- CdZnSe₂ (space group R3m), +4.5% equibiaxial strain in (0001): HSE06@PBE calculated energy band gap 1.28 eV; vs experiment: unstrained CdZnSe2 (alloy, F-43m): band gap = 2.1 eV (experimental value quoted from Adachi's 2009 compilation)
- InSc₅N₆ (space group Cm): PET-OMAD-S (machine-learned potential) minimum optical phonon frequency ω_min at the Γ point (imaginary modes negative) 127.6 cm-1
- L12 Fe3Pt (space group Pm-3m), +2% uniaxial strain along [001], other dimensions held: PBEsol nearest-neighbor distance averaged over all atoms 2.593 Å, smallest first-neighbour distance of platinum 2.593 Å, first-shell Pt bond distance (max.) 2.619 Å
- Mo₂S₂SeTe (space group P3m1): PBE+D3(BJ) minimum optical phonon frequency ω_min at the Γ point (imaginary modes negative) 33.49 cm-1
- rock-salt ZrN (space group Fm-3m), +3% biaxial strain in the (001) plane, other dimensions held: r²SCAN DOS within ~0.2 eV of E_F 0.347 states/eV per atom, ⟨v_F⟩ 9.767 10⁵ m/s, strain energy per atom 40.77 meV/atom, ⟨σ_∥⟩ (tension positive) 16.63 GPa
- SnBi (space group Cmce): PBE DOS within ~0.2 eV of E_F 0.556 states/eV per atom
- CuPt (space group P4/mmm), P = 1.5 GPa: LDA ⟨v_F⟩ 4.036 10⁵ m/s
- B1 PbS, +3.6% strain along the [111] axis, no transverse cell relaxation: SCAN strain energy per atom 8.354 meV/atom, σ_uniaxial (tensile > 0) 2.994 GPa
- Cs₂HgPBr₆ (space group P4/mmm): r²SCAN formation energy -1.15 eV per atom
- InAlO₃ (space group R3c): PBE+D3 volume 10.4 Å3/atom
- In₃Ga₂AlN₆ (space group P3m1), sheared by +3% between the [112̄0] and [11̄00] axes: PBEsol (remark: doubtful: the differences between the cells may be largely numerical noise or rounding) electron effective mass m* 0.08 m₀
- ZnSnF₆ (space group Pm), -1% equibiaxial strain in (100): SevenNet-0+D3(BJ) (machine-learned potential) volume 12.9 Å3/atom; vs experiment: unstrained ZnSnF6 (R-3): volume = 13.55 Å³/atom (diffraction)
- In₆AlSb₇ (space group R3): SevenNet-l3i5 (machine-learned potential) second-order elastic constant C44 11.43 GPa
- ZrTi₂N₃ (space group P3̄m1), P = 5 GPa: PET-OMat-S (machine-learned potential) minimum optical phonon frequency ω_min at the Γ point (imaginary modes negative) 151.6 cm-1
- LiCdIn₂ (space group F4̄3m): PBEsol+SOC calculated energy band gap 0.00 eV
- HfTiCo₃GeSi₃ (space group Pm), sheared by +6.75% between the [010] and [001] axes: PBEsol DOS within ~0.2 eV of E_F 0.609 states/eV per atom, strain energy per atom 13.67 meV/atom, τ_shear 4.920 GPa